Computed values

With r2SCAN+D4, we obtain for MgS2 (R-3m) a calculated E_gap of 1.40 eV. Calculations on the tetragonal Cr₂CaSrO₈(100) surface (I4̄m2, #119) (3.7 Å thick layer) with HSEsol yield a calculated E_gap of 4.50 eV. Calculations on a (10-10) film of AlSiO3 (about 8 Å thick (on the ordered crystal's own axes)) with N12-SX yield a calculated E_gap of 5.16 eV. Calculations on monoclinic YPSe (P2₁/m, #11) with r2SCAN yield a calculated E_gap of 0.00 eV. With r2SCAN+D3(BJ), we obtain for a freestanding sheet of monoclinic Ta₂Hf₂S₃Se₅ (Pm, #6) (thickness of 2 layers) a calculated E_gap of 0.00 eV. With HSE06, we obtain for the tetragonal ordered Mg₀.₂Cd₀.₈Se(100) surface (I4̄, #82) (19.1 Å thick layer) a calculated E_gap of 1.37 eV. With v2-sregTM, we obtain for Ba2CaCdTi2Se8 (Pm) a calculated E_gap of 1.41 eV. Calculations on Rb5AgAs2 (R-3m) with HSE06 yield a calculated E_gap of 1.02 eV. Calculations on B19 AuTi martensite with HISS yield a calculated E_gap of 0.00 eV. With LDA, we obtain for the orthorhombic BiLi₉Sb₂(001) surface (Immm, #71) (6.9 Å thick layer) a calculated E_gap of 0.48 eV. With r2SCAN, we obtain for the trigonal ZrMgSb₂(101̄0) surface (P3̄m1, #164) (7.1 Å thick layer) (remark: doubtful: the gap is so narrow that the bands may be crossed or inverted) a calculated E_gap of 0.06 eV. Calculations on the (111) surface of Rb2PdI6 (Fm-3m) (19.1 Å film) with r2SCAN yield a calculated E_gap of 0.21 eV. Calculations on a (11-20) film of PdSe2 (about 8 Å thick, with Mo for the outermost Pd) with HISS yield a calculated E_gap of 0.00 eV. Calculations on the (100) surface of Hg5S2Se2Te (I-4m2) (6.5 Å film) with HSE06 yield a calculated E_gap of 1.25 eV. Calculations on monoclinic Sn₃Cu₃ZnSiP₈ (C2, #5) with WC yield a calculated E_gap of 0.00 eV. With HSE06, we obtain for triclinic PtSCl₂ (P1̄, #2) a calculated E_gap of 2.97 eV. With HSE06, we obtain for tetragonal MoCu₂Se₄ (I4̄2m, #121) a calculated E_gap of 1.56 eV. With HSE06, we obtain for the tetragonal GaZn₄Ca₅(101) surface (P4/mmm, #123) (3.5 Å thick layer) a calculated E_gap of 0.00 eV. Calculations on the monoclinic La₃NPBi(010) surface (P2₁/m, #11) (4.3 Å thick layer) with HSE06 yield a calculated E_gap of 0.80 eV. Calculations on the orthorhombic ordered K₀.₆Na₀.₄I(010) surface (Immm, #71) (10.3 Å thick layer) with PBEsol yield a calculated E_gap of 3.85 eV. With r2SCAN, we obtain for PdNi4 (I4/m) a calculated E_gap of 0.00 eV. With HISS, we obtain for Zr2TaGe2 (P4/mbm) a calculated E_gap of 0.00 eV. Calculations on the cubic In₂Sc₆N(111) surface (Fm3̄m, #225) (20.6 Å thick layer) with HISS yield a calculated E_gap of 0.00 eV. With HSE06+D3(BJ), we obtain for a freestanding sheet of monoclinic ordered W₀.₇₅Mo₀.₂₅S₂ (Pm, #6) (thickness of 2 layers) a calculated E_gap of 1.82 eV. Experiment gives W0.75Mo0.25S2 (alloy, P63/mmc) an optical gap of 1.9 eV (1 layer, reflectance contrast at room temperature).